Within PET-MAD-S 1.6 (machine-learned potential), Rh4AuMg3 (I4/mmm, tetragonal) is found to have a polycrystalline shear wave velocity of 2.579 km s⁻¹ and a Debye temperature (elastic) of 349.1 K.

Pd3FePt4 (P4/mmm, tetragonal) was studied in r²SCAN, where its polycrystalline shear wave velocity equals 2.090 km s⁻¹ and its Debye temperature (elastic) equals 285.1 K.

FeCo2Pt5 (Cm, monoclinic) was studied in PET-OMat-S (machine-learned potential), where its polycrystalline shear wave velocity equals 2.312 km s⁻¹ and its Debye temperature (elastic) equals 316.0 K.

BaCuTeO6 (P-31m, trigonal) was studied in MACE-MPA-0 (machine-learned potential), where its polycrystalline shear wave velocity equals 1.676 km s⁻¹ and its Debye temperature (elastic) equals 222.7 K.

Ag2Zn2AlGaS6 (P1, triclinic) was studied in GGA-PBEsol, where its polycrystalline shear wave velocity equals 2.447 km s⁻¹ and its Debye temperature (elastic) equals 300.1 K.

Within GGA-PBEsol, V2RhPt (Cmmm, orthorhombic) is found to have a polycrystalline shear wave velocity of 3.309 km s⁻¹ and a Debye temperature (elastic) of 460.5 K.

AlB2-type CrB2 was studied in LDA, where its polycrystalline shear wave velocity equals 5.672 km s⁻¹ and its Debye temperature (elastic) equals 974.5 K. In experiments on it, the Debye temperature is 726 K.

Within GGA-PBEsol, RbNaRhF6 (P312, trigonal) is found to have a polycrystalline shear wave velocity of 1.651 km s⁻¹ and a Debye temperature (elastic) of 209.4 K.

CuInSeS (C2) (P1 order with 50% unlike pairs) was studied in GGA-PBEsol, where its polycrystalline shear wave velocity equals 1.994 km s⁻¹ and its Debye temperature (elastic) equals 236.9 K.

Within GGA-PBEsol, Zn2AlNS2 (Cmc2_1, orthorhombic) is found to have a polycrystalline shear wave velocity of 3.433 km s⁻¹ and a Debye temperature (elastic) of 453.7 K.

Within r²SCAN, Y2S2Se (Immm, orthorhombic) is found to have a polycrystalline shear wave velocity of 2.696 km s⁻¹ and a Debye temperature (elastic) of 296.0 K.

Within r²SCAN, Ta2Co9Ni (P4/mmm, tetragonal) is found to have a polycrystalline shear wave velocity of 3.038 km s⁻¹ and a Debye temperature (elastic) of 446.6 K.

Within r²SCAN, Heusler VCo2Sn is found to have a polycrystalline shear wave velocity of 2.721 km s⁻¹ and a Debye temperature (elastic) of 383.8 K.

Within r²SCAN, In2Al4As3P3 (P3m1, trigonal) is found to have a polycrystalline shear wave velocity of 3.265 km s⁻¹ and a Debye temperature (elastic) of 378.4 K.

SnPbGe3Si (Cc, monoclinic) was studied in SevenNet-0 (machine-learned potential), where its polycrystalline shear wave velocity equals 1.485 km s⁻¹ and its Debye temperature (elastic) equals 163.8 K.

Within r²SCAN, MgTiO3 (Cmcm, orthorhombic) (on the lattice of MgSiO3) is found to have a polycrystalline shear wave velocity of 5.371 km s⁻¹ and a Debye temperature (elastic) of 893.2 K. Measurements on unstrained MgTiO3 (R-3) find a Debye temperature of 687 K (from elastic constants, from the density and sound velocities measured by Liebermann). Measurements on unstrained MgTiO3 (ilmenite structure, R-3) find a transverse speed of sound of 4.49 km/s (polycrystal).

Zr4PtIn2Ga (I4mm) was studied in GGA-PBEsol, where its polycrystalline shear wave velocity equals 2.397 km s⁻¹ and its Debye temperature (elastic) equals 295.8 K.

Within GGA-PBEsol, IrCo5 (P-62m, hexagonal) is found to have a polycrystalline shear wave velocity of 3.260 km s⁻¹ and a Debye temperature (elastic) of 484.9 K.

face-centered cubic Zr was studied in GGA-PBEsol, where its polycrystalline shear wave velocity equals 2.150 km s⁻¹ and its Debye temperature (elastic) equals 256.1 K. In experiments on Zr (P63/mmc), the transverse speed of sound is 2.361 km/s (polycrystal, ultrasonic interferometry). In experiments on Zr (hexagonal), the Debye temperature is 290 K (approximate).

Within GGA-PBEsol, CaSnSb2O8 (C2/m, monoclinic) (remark: doubtful: it relaxed to a cell whose proportions differ from the given one's by over 8%) is found to have a polycrystalline shear wave velocity of 3.632 km s⁻¹ and a Debye temperature (elastic) of 519.4 K.

Within LDA, ZrZnInAl (Pmmm, orthorhombic) is found to have a polycrystalline shear wave velocity of 3.225 km s⁻¹ and a Debye temperature (elastic) of 410.9 K.

SrSiF (R-3m, rhombohedral) was studied in GGA-PBEsol, where its polycrystalline shear wave velocity equals 3.240 km s⁻¹ and its Debye temperature (elastic) equals 396.2 K.

Ni3GeS4 (Pc, monoclinic) was studied in PET-OMat-S (machine-learned potential), where its polycrystalline shear wave velocity equals 2.121 km s⁻¹ and its Debye temperature (elastic) equals 276.7 K.

Cs2Ca2H2Cl3F (Cmcm) was studied in SevenNet-0+D3(BJ) (machine-learned potential), where its polycrystalline shear wave velocity equals 2.275 km s⁻¹ and its Debye temperature (elastic) equals 256.3 K.